crystal & space group & system & observed & functional & remark & result \\
\hline
ZrTiSe$_{4}$ & P2$_{1}$/m, #11 & - & ZrTiSe4 (P2/m): volume 23.13 Å³/atom (diffraction) & SevenNet-l3i5 (machine-learned potential) & - & average volume per atom 22.5 A^3/atom \\
BaCo2Bi2O & P4/mmm & - & - & MACE-MPA-0 (machine-learned potential) & - & average volume per atom 24.7 A^3/atom \\
Na$_{3}$LiCl$_{4}$ & P-43m, #215 & - & - & r²SCAN & - & average volume per atom 26.6 A^3/atom \\
Cr$_{2}$OSCl$_{2}$ & Pmm2, #25 & at the lattice parameters of Cr$_{2}$OSBr$_{2}$ & - & rev-vdW-DF2 & - & magnetization M 1.00 Bohr magnetons per atom \\
CdAuSb & P4/nmm & at 4 GPa & - & CHGNet 0.3.0 (machine-learned potential) & - & average volume per atom 24.7 A^3/atom \\
SiO$_{2}$ & Ima2, #46 & biaxial ε$_{∥}$ = -1%, (001) plane & unstrained SiO2 (P3221): volume 12.55 Å³/atom (diffraction) & CHGNet 0.3.0 (machine-learned potential) & - & average volume per atom 18.0 A^3/atom \\
MoSeTe & P-3m1, #164 & biaxial ε$_{∥}$ = -1.2%, (0001) plane & - & PBE0@PBE & - & calculated minimum direct band gap 2.521 eV \\
Bi$_{2}$O$_{3}$ & P-3m1, #164 & pressurized to 1.5 GPa & Bi2O3 (P-421c) at ambient pressure: volume 16.88 Å³/atom (diffraction) & PET-OMAD-S (machine-learned potential) & - & average volume per atom 15.0 A^3/atom \\
Ta$_{5}$Nb$_{5}$Ge$_{6}$ & Cm, #8 & shear strain of +3.6% between the [010] and [100] directions & - & PBE & - & density of states N(E) averaged over approximately E$_{F}$ ± 0.4 eV 0.395 states/eV per atom \\
TiWNi$_{2}$Si$_{4}$ & P2/m, #10 & - & - & PBEsol & doubtful: it includes the strain energy of another functional's geometry & enthalpy of formation -0.41 eV atom⁻¹ \\
Fe$_{2}$Co$_{3}$PtNi$_{6}$ & Pm, #6 & +2% (010) biaxial strain, out-of-plane dimension fixed & - & PBEsol & doubtful & elastic strain energy 12.43 meV per atom \\
NiPdGe$_{2}$Co$_{4}$O$_{8}$ & C2/m, #12 & - & - & PBE & - & mass density 6.703 g cm⁻³; mean NN distance 1.931 Å; a 9.696 Å; unit-cell parameter b 5.702 Å; unit-cell parameter c 6.860 Å; angle β between the conventional lattice vectors a and c 118.3 degrees \\
InAl$_{3}$N$_{4}$ & P3m1, #156 & at the lattice parameters of GaAl$_{3}$N$_{4}$ & - & AM05 & - & calculated band-gap energy 1.62 eV \\
Sr2GaAsN4 & P4mm & - & - & PBE & - & calculated band-gap energy 0.00 eV \\
Hf2TiMoSi2 & P21/m & - & - & LDA & - & magnetization M 0.00 Bohr magnetons per atom \\
InAlO$_{3}$ & R3m, #160 & [0001] axis strained uniaxially by +0.8% & - & SevenNet-l3i5+D3(BJ) (machine-learned potential) & without LO-TO splitting & top zone-centre optical mode 634 cm^-1 \\
WZrTiS$_{6}$ & - & freestanding sheet & - & GFN1-xTB (tight binding) & - & density of states N(E) averaged over approximately E$_{F}$ ± 0.2 eV 1.480 states/eV per atom \\
Zr2SSe3 & P3m1 & - & - & r²SCAN & doubtful & density of states N(E) averaged over approximately E$_{F}$ ± 0.2 eV 0.110 states/eV per atom \\
HfMn$_{6}$Sn$_{4}$Ge$_{2}$ & P6/mmm, #191 & - & - & PBE & - & magnetization M 0.95 Bohr magnetons per atom \\
ScVNb$_{2}$O$_{8}$ & C222, #21 & - & - & PBEsol & - & calculated band-gap energy 0.00 eV \\
Zn$_{3}$Ga$_{2}$O$_{6}$ & R3m, #160 & shear strain of +3% between the [11-20] and [1-100] directions & - & PBE & - & orientationally averaged effective hole mass (harmonic average) 0.944 m_e; elastic strain energy 1.269 meV per atom; shear stress component 1.159 GPa \\
BaHf$_{2}$W$_{2}$S$_{6}$ & P4/mmm, #123 & - & - & PBEsol & - & density of states N(E) averaged over approximately E$_{F}$ ± 0.4 eV 0.286 states/eV per atom \\
NaLiLu$_{2}$O$_{4}$ & I-4m2, #119 & - & - & PBEsol & without LO-TO splitting & top zone-centre optical mode 468 cm^-1 \\
ScBa$_{2}$TaO$_{6}$ & P4/mmm, #123 & ordering with P4/mmm symmetry, 67% of pairs unlike & - & LDA & doubtful: it includes the strain energy of another functional's geometry & enthalpy of formation -3.56 eV atom⁻¹ \\